orthorhombic PdSe2 in Pbca; revPBE (remark: it relaxed far from the starting structure); calculated direct band gap 1.43 eV
BaFe12O19 in P63/mmc; HSEsol; calculated direct band gap 3.00 eV
C14 Laves phase Fe₂Nb in P6₃/mmc; MS2; lattice parameter a 4.778 Å; lattice constant c 7.852 Å; vs experimental value: a = 4.83, c = 7.89 Å (C14)
coloradoite (HgTe); r2SCAN0; lattice parameter a 6.519 Å; vs experimental value: a = 6.453 Å
U₃Si in I4/mcm; r2SCAN+rVV10; cohesive energy (Ec) 5.95 eV/atom
alpha-CdSO₄; DFT (LDA); lattice parameter a 6.465 Å; lattice parameter b 4.622 Å; lattice constant c 4.658 Å; vs experimental value: a = 6.558, b = 4.698, c = 4.719 Å (diffraction, on the paper's own axes)
rutile-type CoF₂; MS2; polycrystalline shear modulus G 28.9 GPa; isotropic Young's modulus 79.6 GPa; Poisson's ratio (polycrystalline average) 0.376; elastic tensor component C11 110 GPa; elastic tensor component C12 100 GPa; elastic tensor component C13 91.3 GPa; vs experimental value: shear modulus = 37.71 GPa (rutile, 298 K, Hill average from single-crystal elastic constants, ultrasonic pulse), Poisson's ratio = 0.347 (rutile, 298 K, Hill average from single-crystal elastic constants, ultrasonic pulse)
rock-salt HfN in Fm3̄m; MS2; formation enthalpy -1.77 eV/atom; vs experimental value: formation enthalpy = -369.2 kJ/mol (298.15 K)
YbB₆ in Pm3̄m; BLYP; formation enthalpy -0.44 eV/atom
B1 CaO, on the r2SCAN+rVV10 structure; DFT-r2SCAN; ε∞ 3.53; vs experimental value: electronic permittivity = 3.4 (rock salt)
Sm-211 (CuSm₂BaO₅); RPBE (remark: 4f moments left out); spin magnetic moment of Cu 0.54 Bohr magnetons
CaAl2Si2O7(OH)2·H2O in Cmcm; rev-vdW-DF2; lattice parameter a 5.849 Å; lattice parameter b 8.855 Å; lattice constant c 13.191 Å; vs experimental value: a = 5.847, b = 8.79, c = 13.128 Å (295 K, diffraction, on the paper's own axes)
columbite-(Mn) (Nb₂MnO₆); PBE0; spin magnetic moment of Mn 4.24 Bohr magnetons
luberoite (Pt₅Se₄); LAK; formation enthalpy -0.36 eV/atom; vs experimental value: formation enthalpy = -242.7 kJ/mol (monoclinic, 298 K)
Sn₃HgCs₂S₈ in P2₁2₁2₁; DFT-PBEsol; formation enthalpy -0.62 eV/atom
Tb3Fe5O12 in Ia-3d; revPBE; polycrystalline shear modulus G 64.2 GPa; isotropic Young's modulus 167 GPa; Poisson's ratio (polycrystalline average) 0.298; elastic tensor component C11 222 GPa; elastic tensor component C12 95.7 GPa; elastic tensor component C13 95.7 GPa
KEuPSe4 in P21/m; optB88-vdW; volume 28.9 Å^3/atom; vs experimental value: volume = 29.30 Å³/atom (173 K, diffraction)
MoBr₃ in Pmmn; optB86b-vdW; volume 28.3 Å^3/atom; vs experimental value: volume = 28.53 Å³/atom (diffraction)
cubic diamond (C), on the r2SCAN structure; r2SCAN with independent particles and HSE06's gap, at 589 nm; index of refraction (n) 2.33; birefringence Δn 0.000; vs experimental value: refractive index = 2.417 (diamond, visible light); C (graphite, P63/mmc): size of the birefringence = 0.5 (single crystal)
tetragonal GaAgS₂; r2SCAN0; highest Γ phonon frequency (with NAC) 408 1/cm
ZrS₃ in P2₁/m; PBE+D3 (remark: the highest of several in any direction); LO phonon frequency at Γ 514 1/cm
Na2SiO3 in Cmc21; DFT-PBEsol; volume 12.9 Å^3/atom; vs experimental value: volume = 12.58 Å³/atom (diffraction)
YVO4 in I41/amd; PBE+U; formation enthalpy -3.19 eV/atom
scheelite-type MoBaO₄; HSEsol; formation enthalpy -2.61 eV/atom; vs experimental value: formation enthalpy = -370 kcal/mol (298 K)